Computed values

In experiments on bulk Cs2PtBr6 (Fm-3m), the optical gap is 1.88 eV (powder). At the PBE0@PBE level, a (110) slab of vacancy-ordered double perovskite cesium hexabromoplatinate (11.3 Å slab) shows a calculated bandgap of 3.11 eV.
According to HSE06@PBE, ZnCd3TeSe2S (space group Cm) has a calculated bandgap of 1.35 eV.
Experiment gives GaSb (P63mc) a band gap of 0.84 eV (nanostructure, monochromated valence EELS onset). At the revPBE level, a (10-10) slab of wurtzite gallium antimonide (11.4 Å slab) shows a calculated bandgap of 0.55 eV.
At the HSE06@PBE level, monoclinic AgAlSeTe (space group Cc, no. 9) shows a calculated bandgap of 1.91 eV.
As measured, FeTe2 (Pnnm) has a band gap of 0.35 eV (electrical transport). According to DFT-LDA, frohbergite (iron ditelluride) has a calculated bandgap of 0.00 eV.
At the HSE06 hybrid DFT level, rhombohedral B2AsSb (space group R3m, no. 160) shows a calculated bandgap of 1.28 eV.
Experimentally, bulk SnSe2 (P-3m1) has a band gap of 1.0 eV. At the DFT-LDA level, a 2D form of 1T-tin diselenide (space group P-3m1, no. 164) (N = 2 layers) shows a calculated bandgap of 0.58 eV.
Experiment gives bulk Si (diamond, Fd-3m) a band gap of 1.11 eV (298 K). According to DFT (PBE), the (10-11) surface of R8 Si (space group R-3) (19.8 Å film, hydrogen-capped) (remark: doubtful: the gap is so narrow that the bands may be crossed or inverted) has a calculated bandgap of 0.07 eV.
According to r2SCAN meta-GGA, TiSn2O6 (space group C2) has a calculated bandgap of 3.50 eV.
According to HSE06 hybrid DFT, a (010)-oriented film of PtAuSn8 (~12 Å thick, indexed on the ordered crystal's axes, outermost Sn replaced by Ga) has a calculated bandgap of 0.00 eV.
At the PBE+D3(BJ) level, a sheet of Ge2CO2 (space group I-4m2) (2 layers) shows a calculated bandgap of 1.58 eV.
Experiment gives bulk ZrO2 (tetragonal, P42/nmc) a band gap of 5.8 eV. According to HSEsol, a (100) slab of tetragonal zirconia (space group P42/nmc, no. 137) (9.1 Å slab) has a calculated bandgap of 4.33 eV.
At the LAK level, a (100) slab of orthorhombic GeSiO4 (space group Pmn21, no. 31) (8.3 Å slab) shows a calculated bandgap of 1.92 eV.
According to DFT (PBEsol), the (100) surface of GaBi (space group P4/nmm) (11.7 Å film) has a calculated bandgap of 0.00 eV.
Experimentally, InGaO3 (β-Ga2O3 type, C2/m) has a band gap of 3.3 eV (approximate). According to HSE06@PBE, rhombohedral InGaO3 (space group R-3, no. 148) has a calculated bandgap of 3.30 eV.
At the GW (G0W0 from PBE) level, Li4SO (space group P4/mmm) shows a calculated bandgap of 4.68 eV.
According to DFT (PBEsol), a (110) slab of tetragonal MnNi4 (space group I4/mmm, no. 139) (6.9 Å slab) (remark: doubtful) has a calculated bandgap of 0.00 eV.
At the HSE06 hybrid DFT level, orthorhombic NbV2As (space group Ama2, no. 40) shows a calculated bandgap of 0.00 eV.
Experimentally, bulk NaNbO3 (Pbcm) has a band gap of 3.48 eV. At the HSE06@PBE level, a (10-11) slab of ilmenite-type sodium niobate (space group R-3, no. 148) (17.7 Å slab) shows a calculated bandgap of 5.82 eV.
According to r2SCAN+rVV10, orthorhombic Hf2Ti2NbC4N (space group Imm2, no. 44) has a calculated bandgap of 0.00 eV.
According to HSE06@PBE, a 2D form of rhombohedral BiSbSeTe2 (space group R3m, no. 160) (N = 2 layers) has a calculated bandgap of 0.66 eV.
Experiment gives Ga2O3 (β, monoclinic) a band gap of 4.6 eV (direct, approximate). At the HSE06 hybrid DFT level, rhombohedral gallium oxide (space group R3m, no. 160) shows a calculated bandgap of 3.71 eV.
In the lab, bulk Fe (Im-3m) shows a band gap of 0 eV (a metal, no gap). According to DFT (PBEsol), a (001) slab of α-iron (9.9 Å slab) has a calculated bandgap of 0.00 eV.
As measured, bulk V2O5 (Pmmn) has a band gap of 2.24 eV (single crystal). According to LDA+U, a sheet of alpha-V2O5 (space group Pmmn) (2 layers) has a calculated bandgap of 2.32 eV.